DFT results

| Compound | Symmetry | Theory | Result | measured |
|---|---|---|---|---|
| Na2Pt(OH)6 | P-3 | r2SCAN+rVV10 | avg. Bader charge (Na) 0.89 e; avg. Bader charge (Pt) 1.63 e; avg. Bader charge (O) -1.16 e; avg. Bader charge (H) 0.59 e | - |
| Y2SeI2 | R-3m | hybrid DFT (HSE06) | computed band gap in the presence of spin-orbit coupling 0.00 eV | - |
| La3AgSiTe7 | P63 | hybrid DFT (HSE06) | computed minimum direct band gap 1.71 eV; computed band gap in the presence of spin-orbit coupling 1.37 eV; computed SOC-corrected minimum direct gap 1.46 eV | - |
| C10H10Br2N6O2Zn | P21/m | r2SCAN+rVV10 | hole eff. mass (11° from ab-plane normal) 1.8 mₑ; hole effective mass at 11 degrees from the crystallographic a direction 10 mₑ | - |
| Y2Ni16Ga | R3m | DFT (r2SCAN) | G-modulus 79.8 GPa; Young's modulus 207 GPa; Poisson's ratio (μ) 0.30; mass per unit volume 8.39 g/cm^3; K 170 GPa; universal elastic anisotropy index 0.11 | - |
| TaNbNi2B2 | Amm2 | DFT (r2SCAN) | computed energy gap 0.00 eV | - |
| YNiCu2Zn | Imm2 | DFT (r2SCAN) | mean Bader atomic volume of yttrium 15.2 Å3; mean Bader atomic volume of nickel 16.5 Å3; mean Bader atomic volume of copper 15.9 Å3; mean Bader atomic volume of zinc 14.9 Å3 | - |
| EuAuIn | Pnma | DFT (r2SCAN) | computed band gap in the presence of spin-orbit coupling 0.00 eV | band gap 0 eV (metallic, no gap) |